DFT results

| Formula | Symmetry | Functional | Atomic volume [Å^3/atom] | lab value |
|---|---|---|---|---|
| orthorhombic Sr3WN3 | Cmcm | DFT-r2SCAN | 19.6 | - |
| BaHoIO6 | P312 | DFT-r2SCAN | 16.8 | - |
| CsRb2NpCl6 | P21/c | r²SCAN+U | 37.2 | - |
| C10H10AgClN4O4S | P21212 | r²SCAN+rVV10 | 10.5 | - |
| cubic BaMg4Mn6O15 | Im-3m | r²SCAN+U | 10.9 | - |
| hexagonal Sc3CuAu2Zn3 | P-62m | DFT-r2SCAN | 17.4 | - |
| orthorhombic LaMgIrZn2 | Imm2 | DFT-r2SCAN | 20.1 | - |
| orthorhombic RhIrIn2 | Pmmm | DFT-r2SCAN | 16.6 | - |
| NbRu2Ir | P4/mmm | DFT-r2SCAN | 14.6 | - |
| tetragonal PtGa5 | I4/mcm | DFT-r2SCAN | 17.1 | - |
| monoclinic Cs3Ca2PuO6 | C2/m | r²SCAN+U | 18.6 | - |
| monoclinic Na3NpSn2Te6 | C2/m | r²SCAN+rVV10 | 31.5 | - |
| trigonal HgAsP | P3m1 | r²SCAN+rVV10 | 24.9 | - |
| rhombohedral LiPaNSe | R-3m | DFT-r2SCAN | 17.8 | - |
| tetragonal VIr | - | DFT-r2SCAN | 13.7 | volume = 13.79 Å³/atom (diffraction) |
| orthorhombic Cu4ZnGe | Cmcm | DFT-r2SCAN | 13.2 | - |
| tetragonal La2RuPd3Ge4 | P-4m2 | DFT-r2SCAN | 19.2 | - |
| monoclinic Pr2MgPdO6 | P21/c | DFT-r2SCAN | 12.2 | - |
| glaserite-type thallium molybdate | P-3m1 | DFT-r2SCAN | 19.8 | volume = 19.68 Å³/atom (350 K, diffraction) |
| trigonal Sc2MgHf2 | P-3m1 | DFT-r2SCAN | 23.5 | - |
| HfTi2AlN | P4/mmm | DFT-r2SCAN | 14.9 | - |
| orthorhombic VW4Mo3 | Immm | DFT-r2SCAN | 15.5 | - |
| tetragonal K2MgZnF6 | P4/mmm | DFT-r2SCAN | 12.9 | - |
| Y6PdP2Se3 | C2/m | DFT-r2SCAN | 23.7 | - |